{"formula": "CdGa4P4Se", "sg": "R3m", "xc": "M08-SO", "calculated smallest direct gap [eV]": 4.100}
{"formula": "YMgNO", "sg": "Pmc21", "xc": "HSE", "calculated smallest direct gap [eV]": 2.609}
{"formula": "Sc2LiNaSe4", "sg": "I-4", "xc": "HSE", "calculated smallest direct gap [eV]": 3.673}
{"formula": "KB3S5", "sg": "P1", "case": "+2.4% strain applied along the [010] axis", "xc": "DD-PBE0", "calculated smallest direct gap [eV]": 4.473}
{"formula": "Ga3In4P3As4", "sg": "R3m", "case": "-3% strain applied along the [0001] axis", "xc": "r²SCAN", "calculated smallest direct gap [eV]": 0.473}
{"formula": "AlK3P2", "sg": "Ibam", "case": "ε_biax = +1.6% in the (001) plane", "xc": "GGA-PBEsol", "calculated smallest direct gap [eV]": 0.804}
{"formula": "hexagonal ZnSe", "case": "+5.4% [11-20]/[1-100] shear strain", "xc": "BLYP", "calculated smallest direct gap [eV]": 0.793, "measured": "unstrained ZnSe (wurtzite, P63mc): band gap 2.8 eV"}
{"formula": "ZnMgSeTe", "sg": "R3m", "xc": "BEEF-vdW", "calculated smallest direct gap [eV]": 1.476}
{"formula": "BiSeBr", "sg": "P63mc", "case": "ε_biax = +1.5% in the (0001) plane", "xc": "RS-DDH+SOC", "calculated smallest direct gap [eV]": 1.168, "measured": "BiSeBr (Pnma): smallest direct gap 1.54 eV (film, room-temperature photoluminescence peak)"}
{"formula": "Bi4S3OCl4", "sg": "P3m1", "xc": "GW (G₀W₀@r²SCAN)", "calculated smallest direct gap [eV]": 2.725}
{"formula": "Al2SrS4", "sg": "I422", "case": "ε_biax = +0.8% in the (110) plane", "xc": "HSE", "calculated smallest direct gap [eV]": 4.995, "total energy per atom referenced to zero strain [meV per atom]": 0.888, "average of the two in-plane principal stresses (tension taken as positive) [GPa]": 0.744}
{"formula": "AuNaRb2O", "sg": "P4/mmm", "case": "lattice fixed to that of K2NaAuO", "xc": "HSE", "calculated smallest direct gap [eV]": 1.547}
{"formula": "CaBa4Se5", "sg": "I4/mmm", "case": "lattice fixed to that of Ba4CaTe5", "xc": "HSE", "calculated smallest direct gap [eV]": 2.956}
{"formula": "Ca2GeSe4", "sg": "Ama2", "case": "lattice fixed to that of Sr2GeSe4", "xc": "DSH", "calculated smallest direct gap [eV]": 3.249}
{"formula": "TiSrO3", "sg": "P21/m", "xc": "CAM-B3LYP", "calculated smallest direct gap [eV]": 9.047, "measured": "TiSrO3 (cubic perovskite, Pm-3m): smallest direct gap 3.75 eV (Γ-Γ)"}
{"formula": "RbNaSn2Cl6", "sg": "R3", "xc": "GGA-PBEsol", "calculated smallest direct gap [eV]": 2.403}